Calculated properties

Zr2BC (Cmcm) by rev-vdW-DF2 (remark: doubtful: it includes the strain energy of another functional's geometry) → formation energy -0.88 eV per atom
LaLuO3 (Pnma), -1.2% biaxial strain in the (100) plane by r2SCAN → hole effective mass (harmonic mean over directions) 1.143 m_0, strain-induced change in total energy 3.708 meV atom⁻¹, avg. in-plane stress (+ = tension) -3.047 GPa
TiCo4Al3 (P4/mmm), +2.4% isotropic strain within the (110) plane by r2SCAN → unit-cell parameter a 5.671 Å, unit-cell parameter c 2.992 Å, D_calc 6.296 g/cm³, mean nearest-neighbor separation 2.468 Å, d_min(Co–first shell) 2.466 Å, longest Co bond length in the first coordination shell 2.535 Å
Hf2TiCrN4 (Imma), Imma atomic arrangement with 62% mixed pairs by PBEsol → magnetic moment 0.13 μB per atom
Pd9Ni2S (P4/mmm) by MACE-MPA-0 (machine-learned potential) → average volume per atom 14.6 Å³ per atom
Ac2O3 (actinium oxide) (P-3m1), -2% isotropic strain within the (0001) plane by HSE06 → average volume per atom 17.9 Å³ per atom [observed: unstrained Ac2O3 (P-3m1): volume 18.16 Å³/atom (diffraction)]
AuCuBi2O2Se2 (P-4m2) by revTPSS (remark: doubtful: it includes the strain energy of another functional's geometry) → formation energy -0.60 eV per atom
MnSe (manganese selenide) (Cmcm), in the unit cell of TiSe by PBEsol → magnetic moment 1.83 μB per atom
MnGeSe3 (Cmcm) by LDA+U → DOS near E_F (about ±0.2 eV) 0.539 states/eV per atom, spin polarization near the Fermi level 25.36 %, highest spin magnetic moment among all atomic sites 4.096 μB
ZrSi3C4 (Amm2) by GFN1-xTB (tight binding) → Debye temperature from elastic constants 621.4 K
Pb2Hf2ZrO8 (C2/m), at 15 GPa by HSE06 → threshold energy for strong absorption (10 per micrometer) 4.909 eV, R(589 nm) 13.77 %, optical constant n at 589 nm 2.180, Im(ñ) at 589 nm 0.000, optical constant n at 193 nm 2.678, Im(ñ) at 193 nm 0.700
HfTi3Ge4 (Pmmm), on the lattice of HfTi3Si4 by WC → calculated energy gap 0.00 eV
C12H8N2Se4 (P-1) by HSE06+D3(BJ) → calculated energy gap 1.20 eV
HfV6P4 (P-6m2) by MACE-MPA-0 (machine-learned potential) → average volume per atom 13.5 Å³ per atom
Hf2S3Se, sheet by PBEsol → electron affinity 5.19 eV
Ca4Zr3O10 (I4/mmm) by MACE-MPA-0 (machine-learned potential) → average volume per atom 14.6 Å³ per atom
Cs2Na2HfSe4 (C222) by MACE-MPA-0 (machine-learned potential) → formation energy -1.27 eV per atom
Sr2RhH5 (I4mm) by PBE0 → calculated energy gap 1.77 eV
NbTiCo10 (R-3) by SevenNet-l3i5 (machine-learned potential) → average volume per atom 11.8 Å³ per atom
ZnGaSnBi3 (Imm2), in the unit cell of ZnGaSnSb3 by r2SCAN → DOS near E_F (about ±0.2 eV) 0.074 states/eV per atom, shear modulus (VRH average) 19.35 GPa, VRH Young's modulus 52.65 GPa, Voigt-Reuss-Hill Poisson ratio ν_VRH 0.360, longitudinal sound velocity v_l (polycrystalline) 3.345 km s⁻¹, transverse sound velocity v_t of the polycrystalline aggregate 1.562 km s⁻¹
MnSO4 (Cmcm), -3.6% biaxial strain in the (001) plane by r2SCAN (remark: without LO-TO splitting) → maximum zone-center phonon frequency (no LO-TO splitting) 1253 cm⁻¹
Fe3Co2Ni7 (C2), +2% biaxial strain in the (001) plane by PET-OMat-S (machine-learned potential) → average volume per atom 11.3 Å³ per atom
KAgPtF6 (P312), -2% biaxial strain in the (0001) plane by PBEsol → average volume per atom 17.5 Å³ per atom
SrPbH6 (R-3) by PET-MAD-S 1.6 (machine-learned potential) → bulk elastic modulus 33 GPa